{"compound": "ordered Ti5Ge2.5Si0.5", "space_group": "Amm2, no. 38", "system": "+1% biaxial strain in the (100) plane", "method": "DFT-PBEsol", "lattice parameter a [Å]": 5.118, "unit-cell edge length b [Å]": 13.07, "c lattice constant [Å]": 7.564, "ρ [g/cm³]": 5.708, "⟨dNN⟩ [Å]": 2.571, "shortest Ti–neighbor distance in the first coordination shell [Å]": 2.547}
{"compound": "yttrium trifluoride", "space_group": "Pm-3m, no. 221", "method": "PET-MAD-S 1.6 (machine-learned potential)", "average volume per atom [Å³ per atom]": 20.5, "lab value": "YF3 (Pnma): volume 11.96 Å³/atom (diffraction)"}